compound  space group  case  functional  result  experimental value
tetragonal copper aluminum gallium selenide (Cu2AlGaSe4)  I-4  -  HSE06  lattice parameter a 5.654 angstrom; c 11.09 angstrom; calculated density 5.056 g cm⁻³; ⟨d_NN⟩ 2.419 angstrom  -
CsBr3  R-3m  -  HSE06  lattice parameter a 5.999 angstrom; c 23.10 angstrom; calculated density 2.578 g cm⁻³; ⟨d_NN⟩ 2.829 angstrom  -
tetragonal Ba2CuSi2O7  P-421m  -  HSE06  lattice parameter a 8.316 angstrom; c 5.308 angstrom; calculated density 4.581 g cm⁻³; ⟨d_NN⟩ 1.819 angstrom; shortest O–neighbor distance in the first coordination shell 1.602 angstrom; longest center-to-vertex distance in the O coordination polyhedron 1.674 angstrom  a = 8.284, c = 5.313 Å (diffraction)
trigonal W3ZrS7Te  P3m1  -  r2SCAN+D3(BJ)  lattice parameter a 3.302 angstrom; c 25.14 angstrom; calculated density 6.959 g cm⁻³; ⟨d_NN⟩ 2.474 angstrom; shortest Zr–neighbor distance in the first coordination shell 2.510 angstrom; longest center-to-vertex distance in the Zr coordination polyhedron 2.514 angstrom  -
monoclinic intermetallic Co4Cu5Ni  P2/m  +0.8% [100] uniaxial strain  r2SCAN  lattice parameter a 4.522 angstrom; b lattice parameter 2.437 angstrom; c 10.43 angstrom; calculated density 9.034 g cm⁻³; ⟨d_NN⟩ 2.431 angstrom; shortest Cu–neighbor distance in the first coordination shell 2.435 angstrom  -
triclinic C12H4P2Se2  P-1  at 4 GPa  HSE06+D3  lattice parameter a 3.657 angstrom; b lattice parameter 8.002 angstrom; c 16.69 angstrom; calculated density 2.546 g cm⁻³; ⟨d_NN⟩ 1.323 angstrom; shortest C–neighbor distance in the first coordination shell 1.076 angstrom  -
orthorhombic ordered W0.75Mo0.25S2  Imm2  at 4 GPa  r2SCAN+D3(BJ)  lattice parameter a 3.139 angstrom; b lattice parameter 23.71 angstrom; c 5.437 angstrom; calculated density 7.422 g cm⁻³; ⟨d_NN⟩ 2.391 angstrom; shortest W–neighbor distance in the first coordination shell 2.386 angstrom  -
tetragonal vanadium molybdenum germanide (VMo5Ge2)  P-4m2  -  r2SCAN  lattice parameter a 4.930 angstrom; c 4.856 angstrom; calculated density 9.510 g cm⁻³; ⟨d_NN⟩ 2.512 angstrom  -
MoW5Ir4Ni2  Cm  -2.4% biaxial strain in the (001) plane  r2SCAN  lattice parameter a 26.07 angstrom; b lattice parameter 2.688 angstrom; c 4.904 angstrom; calculated density 18.66 g cm⁻³; ⟨d_NN⟩ 2.617 angstrom; shortest Ni–neighbor distance in the first coordination shell 2.530 angstrom  -
cinnabar (HgS)  P3221  at 2 GPa  HSE06+D3  lattice parameter a 4.113 angstrom; c 9.409 angstrom; calculated density 8.409 g cm⁻³; ⟨d_NN⟩ 2.385 angstrom; shortest S–neighbor distance in the first coordination shell 2.385 angstrom; longest center-to-vertex distance in the S coordination polyhedron 2.385 angstrom  HgS (cinnabar, P3121) at ambient pressure: a = 4.149, c = 9.495 Å (298 K, X-ray diffraction), density = 8.12 g/cm³ (293 K)
trigonal magnesium beryllium cadmium telluride (Mg2BeCd3Te6)  P3m1  biaxially strained by -0.5% in the (0001) plane  HSE06  lattice parameter a 4.481 angstrom; c 22.37 angstrom; calculated density 4.954 g cm⁻³; ⟨d_NN⟩ 2.720 angstrom; shortest Mg–neighbor distance in the first coordination shell 2.768 angstrom; longest center-to-vertex distance in the Mg coordination polyhedron 2.799 angstrom  -
hexagonal intermetallic MoNi5  P-62m  at 10 GPa  r2SCAN  lattice parameter a 4.312 angstrom; c 4.018 angstrom; calculated density 9.995 g cm⁻³; ⟨d_NN⟩ 2.458 angstrom; shortest Mo–neighbor distance in the first coordination shell 2.490 angstrom; longest center-to-vertex distance in the Mo coordination polyhedron 2.499 angstrom  -
Ti3V3MoCo  R-3  -  r2SCAN  lattice parameter a 6.783 angstrom; c 17.26 angstrom; calculated density 6.537 g cm⁻³; ⟨d_NN⟩ 2.424 angstrom  -
trigonal intermetallic Mo3Co4Sn2  P-3m1  -  r2SCAN  lattice parameter a 4.313 angstrom; c 8.042 angstrom; calculated density 9.756 g cm⁻³; ⟨d_NN⟩ 2.623 angstrom; shortest Mo–neighbor distance in the first coordination shell 2.619 angstrom; longest center-to-vertex distance in the Mo coordination polyhedron 3.078 angstrom  -
hexagonal intermetallic U2NiZnSn2  P-6m2  biaxially strained by +1% in the (0001) plane  PBEsol  lattice parameter a 4.874 angstrom; c 5.633 angstrom; calculated density 12.00 g cm⁻³; ⟨d_NN⟩ 2.797 angstrom; shortest Zn–neighbor distance in the first coordination shell 2.814 angstrom; longest center-to-vertex distance in the Zn coordination polyhedron 3.158 angstrom  -
orthorhombic intermetallic Fe3CoPt2Ni2  Pmmm  +1.5% [100] uniaxial strain  PBEsol  lattice parameter a 3.709 angstrom; b lattice parameter 3.654 angstrom; c 7.127 angstrom; calculated density 12.62 g cm⁻³; ⟨d_NN⟩ 2.545 angstrom; shortest Fe–neighbor distance in the first coordination shell 2.532 angstrom  -
orthorhombic barium strontium oxide (BaSr3O3)  Imm2  biaxially strained by -0.5% in the (001) plane  HSE06  lattice parameter a 8.110 angstrom; b lattice parameter 8.191 angstrom; c 11.63 angstrom; calculated density 3.852 g cm⁻³; ⟨d_NN⟩ 2.438 angstrom; shortest Sr–neighbor distance in the first coordination shell 2.398 angstrom  -
BeZn3S2Se2  R3m  -  PBEsol  lattice parameter a 3.801 angstrom; c 37.29 angstrom; calculated density 4.562 g cm⁻³; ⟨d_NN⟩ 2.275 angstrom  -
tetragonal iron gallium germanide (Fe6GaGe)  P4/mmm  biaxially strained by +1.5% in the (001) plane  PBEsol  lattice parameter a 3.647 angstrom; c 7.038 angstrom; calculated density 8.470 g cm⁻³; ⟨d_NN⟩ 2.532 angstrom; shortest Fe–neighbor distance in the first coordination shell 2.530 angstrom; longest center-to-vertex distance in the Fe coordination polyhedron 2.579 angstrom  -
Hf4GaO8  F-43m  -  r2SCAN  lattice parameter a 9.204 angstrom; calculated density 7.766 g cm⁻³; ⟨d_NN⟩ 2.137 angstrom; shortest O–neighbor distance in the first coordination shell 2.111 angstrom; longest center-to-vertex distance in the O coordination polyhedron 2.339 angstrom  -
triclinic CH2N4  P1  -  r2SCAN+D3(BJ)  lattice parameter a 3.519 angstrom; b lattice parameter 4.656 angstrom; c 4.880 angstrom; calculated density 1.663 g cm⁻³; ⟨d_NN⟩ 1.168 angstrom  a = 3.725, b = 4.773, c = 4.936 Å (293 K, X-ray diffraction, on the paper's own axes)
orthorhombic Si2CN4  Aea2  -0.5% [010] uniaxial strain  HSE06  lattice parameter a 5.505 angstrom; b lattice parameter 13.83 angstrom; c 4.864 angstrom; calculated density 2.228 g cm⁻³; ⟨d_NN⟩ 1.486 angstrom; shortest N–neighbor distance in the first coordination shell 1.197 angstrom  Si2CN4 (Aea2): a = 5.44, b = 13.58, c = 4.81 Å (powder, diffraction, on the paper's own axes)
C3I3N3  R-3c  at 4.5 GPa  HSE06+D3  lattice parameter a 7.540 angstrom; c 20.02 angstrom; calculated density 4.637 g cm⁻³; ⟨d_NN⟩ 1.571 angstrom; shortest C–neighbor distance in the first coordination shell 1.325 angstrom; longest center-to-vertex distance in the C coordination polyhedron 1.325 angstrom  -
monoclinic Cs2Cu2Cd2Se3S  Cm  +2.25% [100] uniaxial strain  HSE06  lattice parameter a 14.99 angstrom; b lattice parameter 6.766 angstrom; c 6.026 angstrom; calculated density 4.819 g cm⁻³; ⟨d_NN⟩ 2.589 angstrom; shortest Cd–neighbor distance in the first coordination shell 2.592 angstrom  -